DFT results

| formula | space group | functional | result | experiment |
|---|---|---|---|---|
| Sr2SbI | R-3m | r2SCAN+rVV10 | net spin moment 0.00 μB per atom | - |
| K2TiBr6 | Fm-3m | DFT-HSE06 | calculated smallest valence-to-conduction band separation at the same k-point 2.56 eV | - |
| Cs2TiCl6 | Fm-3m | r2SCAN+rVV10 | volumetric mass density 3.34 g cm⁻³; E_compound − E_competing phases -73 meV per atom; crystal binding energy relative to isolated atoms 3.83 eV per atom | density 3.28 g/cm³ (298 K) |
| Ag2SiS3 | Cmc2_1 | DFT-r2SCAN | volumetric mass density 4.42 g cm⁻³; crystal binding energy relative to isolated atoms 3.67 eV per atom | Ag2SiS3 (monoclinic, P21/c): density 4.3988 g/cm³ (calculated from X-ray cell) |
| Ca2BiCl | R-3m | r2SCAN+rVV10 | mean atomic volume 30.2 Å³ per atom | - |
| Ba2SbBr | R-3m | r2SCAN+rVV10 | mean atomic volume 41.5 Å³ per atom | - |
| Zn2PN3 | Cmc21 | DFT-r2SCAN | ε∞ (r2SCAN) 5.03 | - |
| Ca2PI | R-3m | r2SCAN+rVV10 | shear modulus 25.1 GPa; Young modulus 61.8 GPa | - |
| Ba2BiI | R-3m | DFT-HSE06 | calculated smallest valence-to-conduction band separation at the same k-point 1.47 eV | - |
| vacancy-ordered double perovskite Rb2TiCl6 | Fm-3m | r2SCAN+rVV10 | volumetric mass density 3.00 g cm⁻³; E_compound − E_competing phases -123 meV per atom; crystal binding energy relative to isolated atoms 3.80 eV per atom | density 2.92 g/cm³ (298 K) |
| BaCu2Sn2 | I4/mmm | DFT-r2SCAN | formation energy -0.36 eV per atom | - |
| vacancy-ordered double perovskite Cs2HfBr6 | Fm-3m | DFT-HSE06 | calculated smallest valence-to-conduction band separation at the same k-point 4.39 eV | - |
| Sr2PBr | R-3m | DFT-HSE06 | calculated smallest valence-to-conduction band separation at the same k-point 2.36 eV | - |
| K2HfBr6 | Fm-3m | r2SCAN+rVV10 | net spin moment 0.00 μB per atom | - |
| Sr2PI | R-3m | r2SCAN+rVV10 | formation energy -1.68 eV per atom | - |
| chalcopyrite AgGaS2 | I-42d | DFT-HSE06 | calculated smallest valence-to-conduction band separation at the same k-point 2.29 eV | band gap 2.73 eV |
| BeGa2S4 | I-42m | a fit to the RPA's screening (on r2SCAN's bands) | screening wavenumber 1.28 Å⁻¹ | - |
| SrCu2Ge2 | I4/mmm | DFT-r2SCAN | incompressibility 80 GPa | - |
| SrCu2Sn2 | I4/mmm | DFT-r2SCAN | net spin moment 0.00 μB per atom | - |
| Na2TiCl6 | Fm-3m | r2SCAN+rVV10 | net spin moment 0.00 μB per atom | - |
| MgIn2S4 | I-42m | DD-RSH-CAM with spin-orbit coupling | calculated Eg 3.43 eV | - |
| parkerite-type Rh3Bi2Se2 | - | DFT-r2SCAN | shear modulus 27 GPa; Young modulus 69 GPa | - |
| vacancy-ordered double perovskite Rb2ZrCl6 | Fm-3m | r2SCAN+rVV10 | volumetric mass density 3.10 g cm⁻³; E_compound − E_competing phases -133 meV per atom; crystal binding energy relative to isolated atoms 4.07 eV per atom | density 2.94 g/cm³ (298 K) |
| Zn2SnS4 | I-42m | DFT-r2SCAN | calculated Eg 2.18 eV | - |
| Mg2PN3 | Cmc2_1 | DFT-r2SCAN | volumetric mass density 3.12 g cm⁻³; E_compound − E_competing phases -244 meV per atom; crystal binding energy relative to isolated atoms 4.65 eV per atom | - |
| Rh5Ga2As | Pbam | DFT-r2SCAN | formation energy -0.55 eV per atom | - |
| Ag2MgI4 | I-42m | evGW0 | calculated Eg 4.10 eV | - |